Computed values

DFT-LDA run on monoclinic ScAl2N3 (space group Cm, No. 8) finished: theoretical bandgap = 3.41 eV
HSE12 run on CoAu5, (101) slab, ~11 Å thick ({331} of the parent cubic lattice) finished: theoretical bandgap = 0.00 eV
HSE06 hybrid DFT run on tetragonal ZrTa2N (space group P4/nmm, No. 129), (1 0 0) slab, 4.9 Å thick layer finished: theoretical bandgap = 0.00 eV
HSE12 run on tetragonal Sc5Pd4Au (space group P4/mmm, No. 123) finished: theoretical bandgap = 0.00 eV
TASK run on tetragonal BaAl2Sn2 (space group I4/mmm, No. 139), (1 0 0) slab, 7.0 Å thick layer finished: theoretical bandgap = 0.00 eV
HSE06 hybrid DFT run on Ti6Ru5Ir (space group Immm) finished: theoretical bandgap = 0.00 eV
HSE06 hybrid DFT run on CaMg2Cu2, (010) slab, around 9 Å in thickness, indices relative to the ordered structure's axes, outermost Mg exchanged for Cd finished: theoretical bandgap = 0.00 eV
HISS run on Mg2NiO3 (space group P-3m1), (11-20) surface, 4.5 Å film (remark: doubtful: the run may have ended in a false, metastable or unconverged electronic or spin state) finished: theoretical bandgap = 0.98 eV
HSE06 hybrid DFT run on ilmenite-type magnesium metatitanate, (10-11) slab, 12.5 Å thick layer finished: theoretical bandgap = 5.15 eV [lab value: bulk MgTiO3 (geikielite, R-3): band gap 3.7 eV]
HSE03 run on hexagonal Hf4C2SiGe (space group P-6m2, No. 187), (11-20) slab, 8.1 Å thick layer finished: theoretical bandgap = 0.00 eV
HISS run on orthorhombic TiNb2Ge6 (space group C222, No. 21), (0 0 1) slab, 13.5 Å thick layer finished: theoretical bandgap = 0.00 eV
HSE06 hybrid DFT run on Ba8Sb3AsH4 (space group I4mm) finished: theoretical bandgap = 1.24 eV
HSE06 hybrid DFT run on monoclinic Sr3Cd2P4 (space group C2/m, No. 12), (0 1 0) slab, 8.6 Å thick layer finished: theoretical bandgap = 0.78 eV
HSE06@PBE run on CdHgS2 (space group R3m), (11-20) surface, 4.1 Å film finished: theoretical bandgap = 2.48 eV
BEEF-vdW run on Pt3Si (space group Pnma) finished: theoretical bandgap = 0.00 eV
HSEsol run on Pt3Au2, (0001) slab, ~12 Å thick ({111} of the parent cubic lattice) finished: theoretical bandgap = 0.00 eV
HISS run on tetragonal LuPb2 (space group I4/mmm, No. 139), (1 0 0) slab, 11.5 Å thick layer finished: theoretical bandgap = 0.00 eV
HSEsol run on TiIrGe (space group P-6m2), (11-20) surface, 8.5 Å film finished: theoretical bandgap = 0.00 eV [lab value: bulk TiIrGe (Pnma): band gap 0 eV (a metal, no gap)]
HSE06 hybrid DFT run on Ca2YZn3, (110) film, about 8 Å thick, with Sr for the outermost Ca finished: theoretical bandgap = 0.00 eV
r2SCAN meta-GGA run on PdTeI (space group P42/mmc) finished: theoretical bandgap = 0.00 eV
HISS+SOC run on CsAgTeS3 (space group P21/c), (001) surface, 4.1 Å film finished: theoretical bandgap = 1.55 eV [lab value: bulk CsAgTeS3 (β-KAgTeS3 type): band gap 2.4 eV]
r2SCAN meta-GGA run on orthorhombic LaFCl2 (space group Cmcm, No. 63) finished: theoretical bandgap = 4.76 eV
DFT (PBEsol) run on triclinic K4H4SeS3 (space group P1, No. 1) finished: theoretical bandgap = 2.86 eV
rVV10 run on monoclinic BiSb5Se6Te3 (space group Cm, No. 8) finished: theoretical bandgap = 0.18 eV
HSEsol run on tetragonal zirconium titanate (space group I4_1md, No. 109), (1 1 0) slab, 9.4 Å thick layer finished: theoretical bandgap = 4.66 eV [lab value: bulk ZrTiO4 (alloy, Pbcn): band gap 3.65 eV (diffuse reflectance at room temperature)]
r2SCAN meta-GGA run on tetragonal Au5Ag4Al (space group P4/mmm, No. 123), (1 1 0) slab, 8.3 Å thick layer finished: theoretical bandgap = 0.00 eV
SCAN0 run on tetragonal Li2TlAsSe4 (space group I-42m, No. 121) finished: theoretical bandgap = 2.68 eV
HSE06 hybrid DFT run on tetragonal SrNiSiN (space group P4/nmm, No. 129), (1 0 0) slab, 5.6 Å thick layer finished: theoretical bandgap = 0.00 eV
r2SCAN+rVV10 run on orthorhombic scandium oxide chloride (space group Pmmn, No. 59), freestanding sheet, 3L finished: theoretical bandgap = 4.80 eV
HSE06 hybrid DFT run on hexagonal Au2Cu3In (space group P-62m, No. 189), (10-10) slab, 4.2 Å thick layer finished: theoretical bandgap = 0.00 eV
DFT (PBEsol) run on SrRuSi2 (space group P21/m), (010) surface, 8.1 Å film finished: theoretical bandgap = 0.00 eV
HSE06 hybrid DFT run on trigonal FeCo3Pd2 (space group P-3m1, No. 164), (11-20) slab, 7.8 Å thick layer finished: theoretical bandgap = 0.00 eV